1. NbVO4 [P2_1, No. 4], NM calculation: AM05 volume 10.7 Å³/atom
2. SnCuAg2 [Pm, No. 6], -1.2% equibiaxial strain in (001): SevenNet-0 (machine-learned potential) volume 17.8 Å³/atom
3. AlGaIn4N6 [Cm, No. 8], -1% strain applied along the [001] axis: PET-OMAD-S (machine-learned potential) volume 13.8 Å³/atom
4. Sn2CGe [P3m1, No. 156]: revPBE volume 23.8 Å³/atom
5. MoZrO5 [Pm, No. 6], -0.5% equibiaxial strain in (010): PBE volume 13.9 Å³/atom
6. Ba2OS [R-3m, No. 166], +2% equibiaxial strain in (0001): PET-OMat-S (machine-learned potential) volume 28.0 Å³/atom
7. LiW [Pmma, No. 51]: r2SCAN volume 16.1 Å³/atom
8. Ge2Si [P3m1, No. 156], +1% strain applied along the [11-20] axis: GFN1-xTB (tight binding) volume 23.6 Å³/atom
9. Mo3Sn3C4Ge2 [P3m1, No. 156]: r2SCAN+rVV10 volume 16.5 Å³/atom
10. dizirconium silicide [I4/mcm, No. 140]: CHGNet 0.3.0 (machine-learned potential) volume 19.6 Å³/atom [measured: volume = 19.39 Å³/atom (diffraction)]
11. InSc2N3 [P-3m1, No. 164]: PW91 volume 12.1 Å³/atom
12. B2 ZnCu: PBEsol volume 12.2 Å³/atom [measured: volume = 12.77 Å³/atom (diffraction)]
13. SnGeSb2Te5 [R3m], -2.4% biaxial strain in the (0001) plane: rev-vdW-DF2 volume 31.2 Å³/atom
14. GaKSe2 [I-42d, No. 122], +2.4% equibiaxial strain in (001): RPBE volume 32.7 Å³/atom
15. TaTi3Si4 [Pmmm, No. 47]: r2SCAN+rVV10 volume 14.7 Å³/atom
16. ordered Sn0.5Ge0.5S2 [I-4, No. 82]: PBEsol volume 25.4 Å³/atom